| Formula | Space group | Method | Remark | Average volume per atom [Å3/atom] | experiment |
|---|---|---|---|---|---|
| ZrCl4 (zirconium(IV) chloride) | P2/c, No. 13 | revPBE | it relaxed far from the starting structure | 48.9 | volume = 27.82 Å³/atom (diffraction) |